Compound & Symmetry & Method & Mean atomic volume [A^3/atom] & measured \\
\hline
AgBaF3 & Pm-3m & GGA-PBE & 19 & - \\
BaCaPt3O8 & R3m, rhombohedral & LDA & 14 & - \\
NaLiCr2F8 & Immm, orthorhombic & GGA-PBE & 13 & - \\
Ru2PtNi & P3m1, trigonal & PET-OMat-S (machine-learned potential) & 14 & - \\
BaSr3 & Fm-3m, cubic & PET-OMAD-S (machine-learned potential) & 53 & - \\
Na2LiAlF6 & Fm-3m, cubic & GGA-PBE & 11 & Na2LiAlF6 (P21/c): volume = 10.63 Å³/atom (293 K, diffraction) \\
diamond-cubic germanium & - & GGA-PBE & 24 & volume = 22.64 Å³/atom (298 K, diffraction) \\
AlAs & Pa-3 & MACE-MPA-0+D3(BJ) (machine-learned potential) & 21 & AlAs (F-43m): volume = 22.67 Å³/atom (diffraction) \\
Cd3ZnSe4 & Amm2, orthorhombic & PET-OMAD-S+D3(BJ) (machine-learned potential) & 26 & - \\
germanium nitride (Ge3N4) & I-43d, cubic & GGA-PBEsol & 11 & - \\
Ga3AlSb2As2 & Pm, monoclinic & GGA-PBEsol & 26 & - \\
D019 MoCo3 & P63/mmc & PET-OMat-S (machine-learned potential) & 11 & volume = 11.69 Å³/atom (diffraction) \\
RbKSn8P6O24 & R3, rhombohedral & r²SCAN & 17 & - \\
TaNb2Si9C12 & P31m & GGA-PBE & 11 & - \\
LuAP (LuAlO3) & R3c, rhombohedral & r²SCAN & 10 & - \\
Zn2Sn2Sb3P & P1, triclinic & MACE-MPA-0+D3(BJ) (machine-learned potential) & 29 & - \\
Cd2TeS & Cm & MACE-MPA-0 (machine-learned potential) & 31 & - \\
Zr2NbCN2 & Cm, monoclinic & GGA-PBEsol & 13 & - \\
NiAs-type BiNi & P63/mmc, hexagonal & GGA-PBE & 20 & - \\
FeSbAs & Pmn21, orthorhombic & GGA-PBE & 18 & - \\
GeSi3O8 & P2/m, monoclinic & PBE+D3 & 8 & - \\
Y2GaInN4 & R-3m & GGA-PBEsol & 13 & - \\
Sr2TiSnO6 & P4/mmm & BLYP & 14 & - \\
ScZrGa2 & Pmmm, orthorhombic & PET-OMat-S (machine-learned potential) & 19 & - \\